Co2GaAl [P4/mmm] by r2SCAN meta-GGA → spin-spiral energy gain over the lowest collinear state 0.0 meV per magnetic atom, departure from collinearity between the closest mutually rotated neighbouring moments in the spiral 0.00 deg, twist rate of the spin spiral 0 ° per nm
In₂GeO₂ [P2/m] by r2SCAN meta-GGA → cell volume per atom 19.5 Å³ per atom
AlSiNSeF₂ [Cc] by r2SCAN+rVV10 → mass density 3.50 g/cc, energy relative to competing phases 117 meV/atom, energy of cohesion 5.18 eV/atom
Fe₄TaSi [Cmc2₁], double counting: fixed, kelvin: 600 by r2SCAN+DMFT at 600 K with a fixed double counting → DMFT magnetic-ion character of the band-edge states (lesser of the two edge values, 0 if there is no gap or a broad band defines it) 0.00 %
NiAs-type FeS by r2SCAN+rVV10 → cell volume per atom 14.4 Å³ per atom [experiment: volume = 14.47 Å³/atom (diffraction)]
Ca₂SiO₄ [Pc] by r2SCAN meta-GGA → cell volume per atom 14.0 Å³ per atom [experiment: Ca2SiO4 (P21/c): volume = 12.38 Å³/atom (diffraction)]
perovskite MnCaO₃ [Pnma], (100) face by r2SCAN meta-GGA → γ_surf 1.36 J m⁻²
LaCF [C2/m] by r2SCAN+rVV10 → net magnetization 0.00 Bohr magnetons per atom